Crystal	Symmetry	System	Theory	Theoretical bandgap [eV]	experiment
trigonal Sn₂PtS₅Se	#156	-	hybrid DFT (HSE06)	1.4	-
Cu3PS4	Pmn21	+1.6% biaxial strain in the (001) plane	r2SCAN+D4	1.3	-
rhombohedral ordered In₀.₅Al₀.₅N	#160	+1.5% biaxial strain parallel to (10-10)	evGW0@r2SCAN	1.8	In0.5Al0.5N (alloy, wurtzite, P63mc): optical gap = 2.56 eV (film, sputtered on sapphire, degenerate n-type 10^20-10^21 cm-3, Burstein-Moss shifted)
orthorhombic Mg₂Zn₂S₃Te	#38	[010] axis strained uniaxially by -1.2%	DFT-PBEsol	1.0	-
monoclinic ordered WSe₀.₂₅Te₁.₇₅	#8	[001] axis strained uniaxially by +1.6%	DD-RSH-CAM	1.1	-
AgIn2	P63/mmc	-	hybrid DFT (HSE06)	0.0	AgIn2 (C16, I4/mcm): band gap = 0 eV (a metal, no gap)
cubic Ba₂ZrSnO₆	#225	pressurized to 6 GPa	hybrid DFT (HSE06)	6.4	BaZr0.5Sn0.5O3 (alloy, Pm-3m) at ambient pressure: band gap = 4.2 eV (UV-vis diffuse reflectance at room temperature)
monoclinic AgCuGa₂Se₂Te₂	#5	-	DFT (r2SCAN)	0.6	-